Benchmark for Mn (I-43m)

Density: calculated: r²SCAN 6.38 g/cm³ | measured: 7.4 g/cm³ (293 K); 7.43 g/cm³; 7300 kg/m³, or 7.3 g/cm³ (complex cubic, 293 K)
Grüneisen parameter at 300 K: calculated: r²SCAN 1.22 | measured: 2.42 (expansion)
Volume: calculated: MEAM (force field) 12.44 Å³/atom; r²SCAN 14.3 Å³/atom; PET-OMat-S (machine-learned potential) 11.15 Å³/atom | measured: 12.20 Å³/atom (diffraction); 12.21 Å³/atom (298 K, diffraction)